Within rVV10, α-BeCl2 [Ibam] (+2% biaxial strain in the (100) plane, other dimensions held) (remark: without LO-TO splitting) is found to have a maximum zone-center phonon frequency (no LO-TO splitting) of 651 cm-1.

Within PBE, InGa3Sb2N6 [P3m1] (on the lattice of InGa3Al2N6) is found to have a near-Fermi-level density of states (DOS, window half-width ≈ 0.4 eV) of 0.132 states/eV per atom.

Li2CuTeS3I [Cm] was studied in PBEsol, where its theoretical band gap equals 1.0 eV.

Within LAK, Pb<sub>2</sub>SnTiO<sub>6</sub> [P4/mmm] (remark: doubtful) is found to have a directional harmonic mean hole mass ⟨1/m<sub>h</sub>*⟩⁻¹ of 1.436 m_e.

Within LAK, Ba<sub>2</sub>BiTaO<sub>6</sub> [P4/mmm] (at 5 GPa) (remark: doubtful) is found to have a near-Fermi-level density of states (DOS, window half-width ≈ 0.2 eV) of 0.095 states/eV per atom.

RuCoCu<sub>4</sub>Al<sub>6</sub> [P2/m] (at 6 GPa) was studied in PBEsol, where its cell volume per atom equals 13 A^3/atom.

Within CHGNet 0.3.0 (machine-learned potential), Mg<sub>2</sub>Cd<sub>4</sub>ZnHgTe<sub>8</sub> [Imm2] (+2% biaxial strain in the (001) plane, other dimensions held) is found to have an energy relative to the unstrained structure of 5.679 meV/atom and an average in-plane normal stress (+ tensile, − compressive) of 1.262 GPa.

Within PBE+D3(BJ), SeS2 [C2] (-2% biaxial strain in the (010) plane) is found to have an energy relative to the unstrained structure of 4.012 meV/atom and an average in-plane normal stress (+ tensile, − compressive) of -1.371 GPa.

Within PBEsol, Ge<sub>3</sub>Si [P3m1] (+1.5% biaxial strain in the (0001) plane, other dimensions held) is found to have an energy relative to the unstrained structure of 5.642 meV/atom and an average in-plane normal stress (+ tensile, − compressive) of 2.635 GPa.

Within PBE, Sc<sub>2</sub>GaN<sub>3</sub> [P-3m1] (-1.5% biaxial strain in the (0001) plane) is found to have a cell volume per atom of 11 A^3/atom.

Within HSE06@PBE, HfGeO<sub>4</sub> [P-4m2] (on the lattice of HfSnO4) is found to have a theoretical minimum direct band gap of 1.663 eV.

Within PBEsol, wurtzite CdTe [P6<sub>3</sub>mc] (+1% uniaxial strain along [1-100], other dimensions held) is found to have an avg. NN distance r<sub>NN</sub> of 2.810 Å, a shortest center-to-vertex distance in the Cd coordination polyhedron of 2.809 Å and a maximum distance from Cd to its first-shell neighbors of 2.813 Å.

InGaPAs [P3m1] (-1.2% biaxial strain in the (0001) plane) was studied in PBEsol, where its cell volume per atom equals 24 A^3/atom.

MgCo<sub>3</sub>O<sub>4</sub> [P3m1] was studied in BLYP (remark: not the ground state), where its cell volume per atom equals 12 A^3/atom.

InSb [Immm] was studied in PBE, where its near-Fermi-level density of states (DOS, window half-width ≈ 0.2 eV) equals 0.391 states/eV per atom and its average electron speed at the Fermi level equals 12.43 10⁵ m/s.

Within PBEsol, a sheet of Bi<sub>2</sub>GaSbTe<sub>6</sub> (on the lattice of Bi2InSbTe6) is found to have a directional harmonic mean hole mass ⟨1/m<sub>h</sub>*⟩⁻¹ of 0.771 m_e.

Within PBEsol, rock-salt ZrN [Fm-3m] is found to have an elastic modulus C<sub>44</sub> of 124.7 GPa, a polycrystalline Poisson's ratio ν (Hill average) of 0.249, a polycrystalline longitudinal elastic wave velocity v<sub>l</sub> of 8.103 km s⁻¹, a speed of sound (shear waves, polycrystal) of 4.683 km s⁻¹ and a Debye temperature from elastic constants of 680.0 K. In the lab, it shows a C44 of 138 GPa (rock salt), a Poisson's ratio of 0.22 (sound velocity) and a Debye temperature of 515 K (B1, calorimetric, computed per mole of metal atoms only, low-temperature specific heat).

Within rev-vdW-DF2, TaWSe<sub>3</sub>Te [P3m1] is found to have a cell volume per atom of 23 A^3/atom.

Mg<sub>2</sub>ZnO<sub>3</sub> [P3m1] (-0.8% biaxial strain in the (0001) plane) was studied in r2SCAN, where its cell volume per atom equals 12 A^3/atom.

Within GLLB-SC, ZnSnO2 [P4mm] is found to have a theoretical band gap of 2.8 eV.

Within rigid-ion Morse (force field), SnGeSi<sub>2</sub>O<sub>8</sub> [Cmm2] (+1.2% uniaxial strain along [100]) is found to have a cell volume per atom of 10 A^3/atom.

Sn<sub>4</sub>S<sub>2</sub>TeSe [Pm] (at 1.5 GPa) was studied in PBEsol, where its maximum distance from Se to its first-shell neighbors equals 2.777 Å and its relative volume variation equals -3.946 %.

Within PBE+D4, As<sub>2</sub>Te<sub>2</sub>Se [R3m] (remark: doubtful: the gap is so narrow that the bands may be inverted) is found to have a directional harmonic mean hole mass ⟨1/m<sub>h</sub>*⟩⁻¹ of 0.034 m_e.

Within PBE, HfSiC<sub>2</sub> [P6<sub>3</sub>mc] (remark: without LO-TO splitting) is found to have a maximum zone-center phonon frequency (no LO-TO splitting) of 824 cm-1.